DFT results

At the r²SCAN level, tetragonal intermetallic Sc$_2$Mg$_2$Rh (space group I4/mmm, no. 139) shows a scandium electric field gradient (V$_{zz}$) of 0.31 ×10²¹ V/m², a Sc quadrupolar asymmetry parameter η$_Q$ of 0.00, a Sc quadrupolar coupling magnitude of 1.66 MHz, a highest nuclear quadrupole resonance frequency of scandium of 0.356 MHz, a magnesium electric field gradient (V$_{zz}$) of 0.17 ×10²¹ V/m² and a Mg quadrupolar asymmetry parameter η$_Q$ of 0.00. At the r²SCAN level, monoclinic intermetallic La$_2$AuSn (space group P2$_1$/m, no. 11) shows a J$_s$ of 0.062 T and a spin polarization at the Fermi level of 29 %. At the r²SCAN level, monoclinic intermetallic Ti$_3$TaFe (space group C2/m, no. 12) shows a DOS(E$_F$) of 1.12 per eV per atom. At the r²SCAN level, tetragonal intermetallic CaAg$_4$In$_8$ (space group I4/mmm, no. 139) shows a DOS(E$_F$) of 0.30 per eV per atom. According to r2SCAN+rVV10, C17H23Cl2N3O2Zn (space group P1) has an elastic constant C$_{24}$ of 0.3 GPa, an elastic constant C$_{25}$ of -2.0 GPa, an elastic constant C$_{26}$ of -1.7 GPa, an elastic constant C$_{34}$ of -0.2 GPa, an elastic constant C$_{35}$ of -0.4 GPa and an elastic constant C$_{36}$ of 0.5 GPa. At the r²SCAN level, orthorhombic intermetallic Y$_2$CuGa$_3$ (space group Pmm2, no. 25) shows a hyperbolic spectral bandwidth Δ(ħω) of 0.00 eV and an average interband contribution to Im(ε) in the 800–2500 nm range of 23. At the r²SCAN level, MgNi6Ga6 (space group Immm) shows a magnesium electric field gradient (V$_{zz}$) of -0.71 ×10²¹ V/m², a Mg quadrupolar asymmetry parameter η$_Q$ of 0.49, a Mg quadrupolar coupling magnitude of 3.40 MHz and a highest nuclear quadrupole resonance frequency of magnesium of 0.979 MHz. At the r²SCAN level, hexagonal Dy$_3$FeGaSe$_7$ (dysprosium iron gallium selenide) (space group P6$_3$, no. 173) shows an electron density-of-states effective mass of 7.0 mₑ, an effective DOS N$_c$ (T = 300 K) of 4.6e+20 cm^-3, a spacing of the two lowest conduction bands in the spin channel of the CBM of 0.20 eV, a hole effective mass of 3.3 mₑ, a density of states effective mass of holes of 3.0 mₑ and an effective DOS N$_v$ (T = 300 K) of 1.3e+20 cm^-3. According to r2SCAN+rVV10, orthorhombic C$_2$H$_8$N$_2$O$_3$Pt (space group P2$_1$2$_1$2$_1$, no. 19) has an atomisation energy per atom including spin-orbit effects of 4.18 eV/atom. According to r²SCAN, RbTi3NbO9 (space group Pmn21) has an electron density-of-states effective mass of 2.9 mₑ, an effective DOS N$_c$ (T = 300 K) of 1.3e+20 cm^-3, a splitting between the lowest and second-lowest conduction bands of 0.00 eV, a hole effective mass of 8.8 mₑ, a density of states effective mass of holes of 11 mₑ and an effective DOS N$_v$ (T = 300 K) of 9e+20 cm^-3. At the r2SCAN+rVV10 level, rhombohedral Cs$_3$Rb$_4$KCl$_8$ (cesium rubidium potassium chloride) (space group R$\bar{3}$m, no. 166) shows a CBM effective mass of 0.44 mₑ. At the r2SCAN+rVV10 level, rhombohedral CaSnH$_{12}$P$_6$O$_{12}$ (space group R$\bar{3}$, no. 148) shows a VB1–VB2 splitting of 0.16 eV. According to r2SCAN+U, trigonal CsRbWF$_6$ (cesium rubidium tungsten fluoride) (space group P$\bar{3}$1c, no. 163) has an electron effective mass along c of 35 mₑ. According to r2SCAN+rVV10, triclinic C$_6$H$_{11}$BrN$_2$O (space group P$\bar{1}$, no. 2) has a dE_g/dP of -202 meV/GPa, a computed change in band gap per unit volumetric strain of 2.54 eV, a computed derivative of the smallest direct gap with respect to ln V of 1.62 eV and a bulk modulus −V(∂P/∂V) of 12.6 GPa. According to r2SCAN shifted to the HSE06 gap with spin–orbit coupling, trigonal Li$_2$PoBr$_6$ (space group P$\bar{3}$1m, no. 162) has a n$_o$(589 nm) of 2.82 and a refractive index n in the crystallographic c direction at λ = 589 nm of 2.70. According to HSE06, monoclinic copper selenite (space group C2/m, no. 12) has a max abs(m) in Cu atomic spheres of 0.75 Bohr magnetons. In experiments on CuSeO3 (P21/c), the ordered moment is 0.73 μB (for Cu, the larger of two copper sites' moments, at 1.5 K, by neutron diffraction, on a powder and a single crystal). According to r2SCAN+U, monoclinic SrMnAs$_2$O$_8$ (space group C2/m, no. 12) has a shortest As–O bond length of 1.65 angstrom, a shortest Mn–O bond length of 1.86 angstrom and a shortest Sr–O bond length of 2.57 angstrom. At the HSE06 level, Cs2MnO4 (space group Cc) shows a computed E$_{gap}$ of 2.06 eV. According to r²SCAN, orthorhombic intermetallic Y$_2$Ni$_2$Al (space group Immm, no. 71) has an average net Bader charge per Y atom of 1.51 e, an average net Bader charge per Ni atom of -1.64 e and an average net Bader charge per Al atom of 0.25 e. According to r2SCAN+rVV10 shifted to the HSE06 gap, orthorhombic Sr$_3$GeS$_4$ (space group Pmmm, no. 47) has a n$_a$(589 nm) of 2.65, a refractive index along the b axis at 589 nm of 3.53 and a refractive index n in the crystallographic c direction at λ = 589 nm of 2.58. At the r²SCAN level, orthorhombic Na$_2$YWO$_8$P (space group Ibca, no. 73) shows an Y 4d electron count per atom (filled states) of 1.1, an occupied Y 4d band center relative to the valence band maximum of -2.87 eV, a W 5d electron count per atom (filled states) of 3.2, an occupied W 5d band center relative to the valence band maximum of -3.16 eV, a P 3p electron count per atom (filled states) of 1.0 and an occupied P 3p band center relative to the valence band maximum of -4.63 eV. According to r²SCAN, Na4In3AlS8 (space group R-3m) has an E$_{form}$ of -1.16 eV/atom. According to r2SCAN+rVV10, orthorhombic K$_2$LiSnCl$_5$ (potassium lithium tin chloride) (space group Cmc2$_1$, no. 36) has a mean K Bader volume of 21.3 Å³, a mean Li Bader volume of 4.0 Å³, a mean Sn Bader volume of 27.1 Å³ and a mean Cl Bader volume of 34.4 Å³. At the r²SCAN level, Fe13Ge3 (space group Pm-3m) shows a computed E$_{gap}$ of 0.00 eV. According to r²SCAN, tetragonal intermetallic TaNbPd (space group I4mm, no. 107) has a plasma frequency of 5.81 eV, an rms electron group velocity at E$_F$ of 5.00 ×10⁵ m/s, an electrical resistivity times electron MFP of 7.87 ×10⁻¹⁶ Ω m², a minimum plasma energy ħω_p of 5.29 eV, a largest principal plasma frequency of 6.05 eV and an electrical resistivity times electron mean free path (ρ·λ) for transport along the best axis of 6.80 ×10⁻¹⁶ Ω m². At the r2SCAN+rVV10 level, triclinic CuOs$_2$F$_{12}$ (copper osmium fluoride) (space group P$\bar{1}$, no. 2) shows an effective DOS N$_v$ (T = 300 K) of 1.2e+21 cm^-3 and an E(VB) − E(VB−1) in the spin channel of the valence-band maximum of 0.00 eV. At the r²SCAN level, tetragonal HgCu$_2$Ra$_2$Tl$_2$O$_8$ (space group I4mm, no. 107) shows an electron effective mass in the ab plane of 0.83 mₑ. At the r²SCAN level, orthorhombic intermetallic ScNi$_5$ (space group Cmmm, no. 65) shows a bare conduction-electron plasma energy E$_p$ of 3.87 eV, a lowest bare plasma energy over all polarisations of 3.19 eV, an energy of the lowest-lying plasmon of 12.10 eV, a plasmonic quality factor −ε$_1$/ε$_2$ at 633 nm of 0.19, a fraction of incident sunlight absorbed by an opaque specimen of 38 % and a light transmittance τ$_v$ of a 10 nm layer of 21 %. At the r2SCAN+rVV10 level, monoclinic PS$_2$ (space group P2$_1$, no. 4) shows an E$_{form}$ of -0.12 eV/atom. At the r²SCAN level, tetragonal intermetallic ScPd$_4$In$_3$ (space group I4/mmm, no. 139) shows a ρλ along the worst axis of 22.2 ×10⁻¹⁶ Ω m². At the r2SCAN+rVV10 level, orthorhombic AgInSnSe$_4$ (silver indium tin selenide) (space group Imma, no. 74) shows a silver electric field gradient (V$_{zz}$) of -0.27 ×10²¹ V/m², an Ag quadrupolar asymmetry parameter η$_Q$ of 0.23, an indium electric field gradient (V$_{zz}$) of 2.89 ×10²¹ V/m², an In quadrupolar asymmetry parameter η$_Q$ of 0.65, an In quadrupolar coupling magnitude of 53.9 MHz and a highest nuclear quadrupole resonance frequency of indium of 8.67 MHz. According to r²SCAN, monoclinic Ta$_2$Se (tantalum selenide) (space group C2/m, no. 12) has a plasma frequency of 2.70 eV, an rms electron group velocity at E$_F$ of 3.25 ×10⁵ m/s, an electrical resistivity times electron MFP of 23.7 ×10⁻¹⁶ Ω m², a minimum plasma energy ħω_p of 2.33 eV, a largest principal plasma frequency of 3.10 eV and an electrical resistivity times electron mean free path (ρ·λ) for transport along the best axis of 19.1 ×10⁻¹⁶ Ω m².